DFT results

MEAM (force field) gives orthorhombic Fe2Pt3 in Fdd2 a mean atomic volume of 13.8 Å³/atom. WC predicts that double perovskite Ba2CoWO6 has a formation energy from the elements of -2.37 eV per atom. DFT (PBEsol) gives a neutral P vacancy (site 2 of 6) in trigonal In4GaAlP6 in P3m1 (48-atom cell) (remark: doubtful: the moment doesn't fit the electron count, so bands are partly filled on this k-mesh) a net spin magnetisation per cell of 0.556 μ_B and a largest local magnetic moment (spin contribution) of 0.035 μ_B. HSE06 hybrid DFT predicts that the (0 0 1) facet of tetragonal Ni2Cu in I41/amd (5.2 Å film) has a mean density of states in a window of roughly ±0.2 eV centred on EF of 0.204 states/eV per atom, a degree of spin polarisation around EF of 0.38 % and a largest local magnetic moment (spin contribution) of 0.929 μ_B. In the lab, undoped Cs2TeBr6 (Fm-3m) shows an optical gap of 2.2 eV (optical). optPBE-vdW gives Se incorporated on the Br sublattice in vacancy-ordered double perovskite Cs2TeBr6 in Fm-3m (1 in 24) a calculated widest DOS gap near the Fermi level EF of 1.611 eV and a calculated HOMO-LUMO gap of 0.000 eV. r2SCAN meta-GGA predicts that a (100)-oriented slab of Zr4PtCu (about 10 Å thick, with Nb for the outermost Zr) has an E_vac − EF of 3.94 eV. r2SCAN-L gives a neutral N vacancy in trigonal Ta4Al2CN in P-3m1 (32-atom cell, from the pure elements) (remark: doubtful: it includes the strain energy of another functional's geometry) an E_form of 2.09 eV. HSE03 gives the (1 0 0) facet of tetragonal Ti2IrGe2 in P4/mnc (12.8 Å film) an E_vac − EF of 3.95 eV. PET-OMat-S (machine-learned potential) gives cubic Ta11NbCr4 in Pm-3m a shear sound speed (polycrystalline) of 1.483 km/s and a θD^el of 196.5 K. HSE12s predicts that the (0 1 0) facet of monoclinic CuCdGaS3 in Cm (7.7 Å film) has a calculated band-gap energy of 2.63 eV. HSE06 hybrid DFT predicts that the (0 1 0) facet of orthorhombic KAuSe in Cmcm (12.2 Å film) has a specific surface energy of 0.16 J/m2. r2SCAN meta-GGA predicts that Co incorporated on the Rh sublattice in orthorhombic YRuRh2C in Cmmm (1 in 12) has a ΔE_sub of 0.62 eV. HSE06 hybrid DFT gives the (11-20) facet of hexagonal Hf2CSi in P63/mmc (8.1 Å film) (remark: doubtful) a mean density of states in a window of roughly ±0.2 eV centred on EF of 0.443 states/eV per atom. DFT (PBEsol) predicts that a neutral Al vacancy (site 1 of 2) in Al2TaNbO8 in C2 (24-atom cell) has a net spin magnetisation per cell of 2.969 μ_B and a largest local magnetic moment (spin contribution) of 0.442 μ_B. r2SCAN meta-GGA predicts that the (11-20) facet of rhombohedral Cd4ZnSTe4 in R3m (4.4 Å film) has a specific surface energy of 0.22 J/m2. HSE06 hybrid DFT predicts that the (1 0 0) facet of tetragonal LaRhGeO in P4/nmm (8.2 Å film) (remark: doubtful: it includes the strain energy of another functional's geometry) has a specific surface energy of 1.30 J/m2. r2SCAN meta-GGA predicts that Mn substituting for Ti in TiNbGaAl in Pmmm (1 in 8) has a ΔE_sub of 0.75 eV. HSE06 hybrid DFT gives the (0 1 0) facet of monoclinic Ta2SnO6 in C2/m (5.8 Å film) an E_vac − E_CBM of 2.61 eV. HSE06 hybrid DFT predicts that As substituting for Mo in wolframite-type MgMoO4 in P2/c (1 in 4) has a lattice parameter a of 4.637 Å, a b of 5.634 Å, a lattice parameter c of 4.896 Å, a ⟨d⟩ from the doped site to its 4 NNs of 1.805 Å and a change in cell volume per atom of -1.790 %. MACE-MPA-0 (machine-learned potential) gives orthorhombic V5InC2 in Immm a mean atomic volume of 12.1 Å³/atom. Experimentally, undoped CdTe (F-43m) has a band gap of 1.45 eV (bulk). DFT-LDA gives As incorporated on the Te sublattice in tetragonal CdTe in P42/mnm (1 in 16) a calculated widest DOS gap near the Fermi level EF of 0.505 eV and a calculated HOMO-LUMO gap of 0.000 eV. HSE06 hybrid DFT gives the (111) surface of Rh3Ga in Pm-3m (13.1 Å film) a mean density of states in a window of roughly ±0.2 eV centred on EF of 0.653 states/eV per atom. DFT (PBEsol) predicts that the (11-20) facet of rhombohedral B4PAs2Sb in R3m (6.8 Å film) has an ionization potential (IP) of 5.17 eV. r2SCAN+rVV10 gives a 2D sheet of monoclinic LiCrBr4 in P2/m (3 layers) an E_vac − E_CBM of 5.36 eV.